How well do first-principles methods describe monoclinic CoAs2?

### Volume
| source | value | notes |
|---|---|---|
| optB88-vdW | 16.1 Å³/atom | calculated |
| MACE-MPA-0 (machine-learned potential) | 15.68 Å³/atom | calculated |
| PBEsol | 15.03 Å³/atom | calculated |
| LDA | 14.73 Å³/atom | calculated |
| PET-OMat-S (machine-learned potential) | 15.67 Å³/atom | calculated |
| PET-OMAD-S (machine-learned potential) | 15.11 Å³/atom | calculated |
| r2SCAN+rVV10 | 15.17 Å³/atom | calculated |
| SevenNet-l3i5 (machine-learned potential) | 15.75 Å³/atom | calculated |
| r2SCAN | 15.33 Å³/atom | calculated |
| PBE | 15.66 Å³/atom | calculated |
| experiment | 15.42 Å³/atom | diffraction |

### Formation energy
| source | value | notes |
|---|---|---|
| r2SCAN | -0.277 eV/atom | calculated |
| SevenNet-l3i5 (machine-learned potential) | -0.345 eV/atom | calculated |
| PBEsol | -0.392 eV/atom | calculated |
| PET-OMat-S (machine-learned potential) | -0.309 eV/atom | calculated |
| r2SCAN+rVV10 | -0.31 eV/atom | calculated |
| PBE | -0.322 eV/atom | calculated |
| experiment | -92.1 kJ/mol, or -0.318 eV/atom | formation enthalpy |

### Band gap
| source | value | notes |
|---|---|---|
| PBEsol | 0.15 eV | calculated |
| r2SCAN | 0.24 eV | calculated |
| HSE06 | 0.27 eV | calculated |
| PBE | 0.16 eV | calculated |
| v2-sregTM | 0.15 eV | calculated |
| r2SCAN+rVV10 | 0.23 eV | calculated |
| OFR2 | 0.19 eV | calculated |
| HSEsol | 0.26 eV | calculated |
| DD-r2SCANH with spin-orbit coupling | 0.34 eV | calculated |
| PBEsol+DMFT | 0.00 eV | calculated |
| LC-ωPBE | 3.88 eV | calculated |
| experiment | 0.35 eV | thermal gap, approximate |